First-principles data

At the PET-OMat-S (machine-learned potential) level, tetragonal AgCaSn3 (space group I4mm, No. 107) (constrained to the BaAgSn3 lattice) (remark: without LO-TO splitting) shows a top zone-centre optical mode of 150 cm⁻¹.
At the MACE-MPA-0 (machine-learned potential) level, Nb3Ru2Mo4 (space group P-3m1) shows an E_f of 0.00 eV/atom.
According to PBEsol, trigonal CaMgPd2Si2 (space group P-3m1, No. 164) (constrained to the CaMgPd2Ga2 lattice) has a phonon-limited in-plane resistivity ρ_ab at room temperature of 14.59 micro-ohm cm, a phonon-limited resistivity along the c axis at room temperature of 62.01 micro-ohm cm, a λ of 0.524 and a 300 K electron mean free path of 7.115 nm.
At the HSE06 level, tetragonal AuCl3Cs3K (space group P4/mmm, No. 123) shows a volume of 43.0 A^3/atom.
According to HSE06+D3, monoclinic BrIIn2S2 (space group Cm, No. 8) has a computed band gap of 2.64 eV.
At the HSE06 level, tetragonal Cu2MgSiTe4 (space group I-42m, No. 121) shows a volume of 28.0 A^3/atom.
According to PET-OMAD-S (machine-learned potential), GaAl2PBi2 (space group P3m1) (remark: without LO-TO splitting) has a top zone-centre optical mode of 398 cm⁻¹.
At the MACE-MPA-0 (machine-learned potential) level, tetragonal Ag3Al4Co (space group P4/mmm, No. 123) (remark: without LO-TO splitting) shows a top zone-centre optical mode of 335 cm⁻¹.
According to PET-MAD-S 1.6 (machine-learned potential), trigonal Ge6PbSi (space group P3m1, No. 156) (remark: without LO-TO splitting) has a top zone-centre optical mode of 364 cm⁻¹.
At the PET-MAD-S 1.6 (machine-learned potential) level, orthorhombic PtSe4Sn (space group Imma, No. 74) shows a softest optical mode frequency at q = 0 (negative if unstable) of 61.20 cm⁻¹, a directionally averaged lattice thermal conductivity κ_L at room temperature of 7.230 W m-1 K-1 and an average κ_L at room temperature (isotopically pure) of 7.398 W m-1 K-1.
According to PBEsol, orthorhombic AlCuNi2 (space group Pmmm, No. 47) has an isotropic aggregate V_S of 3.059 km s⁻¹ and a Debye temperature from elastic wave velocities of 455.9 K.
At the PBEsol level, monoclinic CdMgS2SeZn (space group C2, No. 5) shows a static ε_r of 8.9.
According to GFN1-xTB (tight binding), tetragonal AlB4N5 (space group I-4, No. 82) ((001)-plane biaxial strain: +3%) has a volume of 7.2 A^3/atom.
According to PBEsol, rhombohedral AcF6Ga (space group R-3m, No. 166) has a softest optical mode frequency at q = 0 (negative if unstable) of -50.94 cm⁻¹, a mean electronic dielectric constant ε_∞ of 2.684, a zero-frequency electronic refractive index (directional average) of 1.638 and a refractive index difference n_e − n_o of 0.030.
According to Stillinger-Weber (force field), 9R-ZnS (space group R3m) has a volume of 19.8 A^3/atom. Measurements on ZnS (8-layer polytype, P63mc) find a volume of 19.71 Å³/atom (diffraction).
According to PBEsol, tetragonal AgAu2In (space group P4/mmm, No. 123) has a (ρλ)_avg over directions of 8.869 10⁻¹⁶ Ω m², a resistivity–mean free path product in the basal plane of 8.508 10⁻¹⁶ Ω m², a ρ_0 × λ (∥ c) of 9.692 10⁻¹⁶ Ω m² and a Poisson's ratio (Voigt–Reuss–Hill average) of 0.439.
According to optPBE-vdW, tetragonal CsNaO4Os (space group I-4, No. 82) (remark: without LO-TO splitting) has a top zone-centre optical mode of 846 cm⁻¹.
At the HSE06 level, AgBS2 (space group C2/m) (on the lattice of AgBSe2) shows an average DOS within approximately ±0.2 eV of the Fermi level of 0.306 states/eV per atom.
According to PBEsol, trigonal BaBr6Ca2 (space group P-31m, No. 162) has a C33 of 22.84 GPa, a C44 of 10.58 GPa, a Poisson's ratio (Voigt–Reuss–Hill average) of 0.350, an aggregate compressional wave velocity V_P of 2.919 km s⁻¹, an isotropic aggregate V_S of 1.401 km s⁻¹ and a Debye temperature from elastic wave velocities of 142.6 K.
According to r2SCAN+SOC, trigonal Cu2Ga (space group P-3m1, No. 164) has a computed band gap of 0.00 eV.
At the r2SCAN level, rhombohedral Hg2Mg3Te5 (space group R3m, No. 160) (at p = 4 GPa) shows a volume of 31.6 A^3/atom.
According to OFR2, NiCo2Sn2 (space group P3m1) has a volume of 14.9 A^3/atom.
At the r2SCAN level, tetragonal CrIrTa2 (space group P4/mmm, No. 123) shows a volume of 15.3 A^3/atom.
At the r2SCAN+SOC level, orthorhombic RuTa5 (space group Cmmm, No. 65) shows an average DOS within approximately ±0.2 eV of the Fermi level of 0.785 states/eV per atom.
According to optB88-vdW, Mg3Y6Cu2Ni (space group Cmmm) (-1% biaxial strain in the (010) plane) has an average DOS within approximately ±0.4 eV of the Fermi level of 0.858 states/eV per atom.
At the GFN1-xTB (tight binding) level, Td-Se2W (remark: doubtful: it relaxed to a cell whose proportions differ from the given one's by over 8%) shows a volume of 18.9 A^3/atom. Experimentally, Se2W (P63/mmc) has a volume of 20.15 Å³/atom (diffraction).
According to PBEsol, MgGa2Te2Se2 (space group C2) has an electron band mass of 0.17 m_e.
At the PBEsol level, tetragonal C2Ta3 (space group P4/mbm, No. 127) shows a C33 of 494.3 GPa, a C44 of 156.7 GPa, a highest zone-center phonon frequency of the computed cell of 564.0 cm⁻¹, a Poisson's ratio (Voigt–Reuss–Hill average) of 0.280, an aggregate compressional wave velocity V_P of 5.684 km s⁻¹ and an isotropic aggregate V_S of 3.144 km s⁻¹.
According to r2SCAN, CaIr2SiGe (space group I4mm) (+2% biaxial strain in the (100) plane) has a volume of 17.7 A^3/atom.
According to GW (G0W0 from PBE), K2LiAlH6 (space group Fm-3m) (at 3 GPa) has a computed band gap of 4.80 eV.
At the r2SCAN level, rhombohedral Cl6Li2RbY (space group R-3, No. 148) (at p = 6 GPa) shows a cell length a of 6.210 Å, a c of 21.12 Å, a density of 2.832 g/cc, a mean NN distance of 2.490 Å, a d_min(Rb–first shell) of 2.982 Å and a d_max from Rb to its first coordination shell of 2.982 Å.
According to HSE06, orthorhombic Ni3O8V2 (space group Cmce, No. 64) has a density of 4.853 g/cc, a mean NN distance of 1.779 Å, a cell length a of 5.929 Å, a lattice parameter b of 11.38 Å, a c of 8.234 Å and an average distance between Ni and its 6 nearest neighbours of 2.063 Å. In experiments on it, the density is 4.86 g/cm³ (powder, X-ray density, X-ray and neutron diffraction) and a = 5.932, b = 11.385, c = 8.239 Å (299 K, diffraction, on the paper's own axes).